With MS0, we obtain for the Sc3Ga(0001) surface (P63/mmc) (9.8 Å slab) a calculated band gap of 0.00 eV.
With r2SCAN-L, we obtain for a neutral arsenic vacancy (V_As) (next to 6 Nb) in ordered Ta0.125Nb0.875As0.375P0.625 (C2) (32-atom supercell, referenced to the pure elements) (remark: doubtful: it includes the strain energy of another functional's geometry) a formation enthalpy of 3.71 eV.
Calculations on a neutral manganese vacancy (V_Mn) in Mn2FeGa (Fm-3m) (calculated in a cell of 32 atoms) with optB86b-vdW yield a mean density of states in a window of roughly ±0.4 eV centred on EF of 1.102 states/eV per atom, a DOS spin polarization near EF of 26.87 %, a net magnetic moment of the simulation cell (spin only) of 50.4 μB and a maximum site-projected spin moment of 2.530 μB.
With optB88-vdW, we obtain for Bi substituting for Sb in Au2In2SnSb (P-4m2) (1 in 4) a mean density of states in a window of roughly ±0.4 eV centred on EF of 0.423 states/eV per atom.
With HSE, we obtain for chalcopyrite cadmium germanium phosphide a c44 of 53.58 GPa, a Hill-averaged Poisson ratio of 0.272, a longitudinal sound velocity vl (polycrystalline) of 5.298 km s⁻¹, a transverse wave speed cT in a polycrystalline solid of 2.964 km s⁻¹ and a ΘD (elastic) of 348.2 K. As measured, it has a Debye temperature of 340 K (chalcopyrite).
With r2SCAN+rVV10, we obtain for the NiAgCu5(11-20) surface (R3m) (3.9 Å slab) a calculated band gap of 0.00 eV.
With HSE, we obtain for the AuAg4(110) surface (I4/mmm) (8.1 Å slab) (remark: doubtful: it includes the strain energy of another functional's geometry) an E_surf of 0.86 J m⁻².
With r²SCAN, we obtain for a substitutional tungsten impurity at the titanium site (W_Ti) in TiTaNb (P3m1) (1/9 substitution) an a of 4.637 Å, a c-axis length of 2.841 Å, a doped-site bond distance d_avg, averaged over the 14 nearest neighbours of 3.002 Å and a relative change in mean atomic volume of -0.320 %.
Calculations on the Ta5Co(100) surface (C2/m) (9.6 Å slab) with HSE12s (remark: doubtful: it includes the strain energy of another functional's geometry) yield an E_surf of 1.79 J m⁻².
Calculations on Ti2V2C3 (C2/m) with PBEsol+DMFT yield a calculated band gap of 0.00 eV.
Calculations on a substitutional lutetium impurity at the tin site (Lu_Sn) in 4H-tin(IV) sulfide (P63mc) (1/8 substitution) with SCAN+rVV10 yield a calculated largest energy gap near the Fermi level of 1.073 eV and a calculated highest occupied to lowest unoccupied eigenvalue gap of 0.000 eV. Experiment gives undoped SnS2 (4-layer polytype, P63mc) a band gap of 2.22 eV (optical absorption).
With r²SCAN, we obtain for Mn substituting for Co in Co2HfSi2 (I4/mmm) (1 in 10) a substitutional energy of 0.90 eV.
With r²SCAN, we obtain for the (110) surface of V3Mo2Ru (P4/mmm) (4.3 Å film) an E_vac − EF of 4.52 eV.
With r2SCAN+SOC, we obtain for the (11-20) surface of NbTi2SiC4 (P3m1) (6.5 Å film) (remark: doubtful: it includes the strain energy of another functional's geometry) an E_surf of 1.99 J m⁻².
Calculations on Zr5Se3S (Cm) with MACE-MPA-0 (machine-learned potential) yield a volume of 22.0 Å3/atom.
With BEEF-vdW, we obtain for Mg substituting for Cu in CaCu2O3 (Pmmn) (1 in 16) (remark: doubtful: it includes the strain energy of another functional's geometry) a substitutional energy of -3.55 eV.
Calculations on Sr2Ni4GaGe (P21/m) with GGA-PBEsol yield a volume of 18.8 Å3/atom.
Calculations on a substitutional bismuth impurity at the sulfur site (Bi_S) (next to 3 Mo) in ordered W0.25Mo0.75STe (P-6m2) (1/16 substitution) with rVV10 (remark: doubtful) yield a net magnetic moment of the simulation cell (spin only) of 0.259 μB and a maximum site-projected spin moment of 0.056 μB.
Calculations on MgPbSnS3 (P3m1) with PET-OMat-S (machine-learned potential) yield an enthalpy of formation of -0.75 eV/atom.
With r²SCAN, we obtain for the SrMgLaIn(110) surface (F-43m) (14.0 Å slab) a mean nearest-neighbour (NN) spacing of 3.367 Å, a separation of the film's two opposite outermost atomic planes of 11.97 Å and a shortest nearest-neighbor distance of 3.268 Å.
With PET-OMat-S (machine-learned potential), we obtain for the CeRuSn(010) surface (C2/m) (7.1 Å slab) an E_surf of 0.95 J m⁻².
Calculations on Ti4AlSb (C2/m) with MACE-MPA-0 (machine-learned potential) yield a bulk modulus B of 121 GPa.
Calculations on ZrAg2In (P4mm) with GGA-PBEsol yield a lowest q = 0 optical phonon frequency ν_opt (minus sign if imaginary) of 95.71 cm-1.
With GGA-PBEsol, we obtain for ordered Hf0.25Ti0.75Au (Fmm2) a bulk modulus B of 145 GPa.
Calculations on a neutral Mg-on-Al antisite (12-fold site) in SrMg7Al5 (Cm) (26-atom cell, from the pure elements) with optPBE-vdW (remark: doubtful: it includes the strain energy of another functional's geometry) yield a formation enthalpy of 0.08 eV.
Calculations on a substitutional cadmium impurity at the vanadium site (Cd_V) in corundum-type vanadium(III) oxide (1/16 substitution) with r2SCAN+rVV10 yield a mean density of states in a window of roughly ±0.4 eV centred on EF of 0.418 states/eV per atom, a DOS spin polarization near EF of 99.43 %, a net magnetic moment of the simulation cell (spin only) of 29 μB and a maximum site-projected spin moment of 1.713 μB.
With rVV10, we obtain for Fe2Te (P-3m1) a mean density of states in a window of roughly ±0.2 eV centred on EF of 1.012 states/eV per atom, a DOS spin polarization near EF of -33.42 %, a maximum site-projected spin moment of 2.201 μB, a mL (most magnetic element) of 0.047 μB, a GH of 22.97 GPa and a Young's modulus (Voigt–Reuss–Hill average) of 58.82 GPa.
With LDA, we obtain for the Cd2ZnS2Te(010) surface (Cm) (4.1 Å slab) (remark: doubtful: it includes the strain energy of another functional's geometry) an E_surf of 0.36 J m⁻².
Calculations on a (010) slab of rubidium ozonide (RbO3) (P21/c) (8.5 Å slab) with HSE yield a calculated band gap of 0.00 eV.
Calculations on the SrAuAs(11-20) surface (P63/mmc) (4.5 Å slab) with HISS yield an EA of 2.76 eV.
Calculations on the ScHf4N4(001) surface (I4/m) (4.5 Å slab) with HSE (remark: doubtful: it includes the strain energy of another functional's geometry) yield an E_surf of 1.63 J m⁻².
Calculations on a substitutional arsenic dopant (As_Cu) in fcc copper (1/27 substitution) with GGA-PBEsol (remark: doubtful) yield a substitutional energy of 0.20 eV.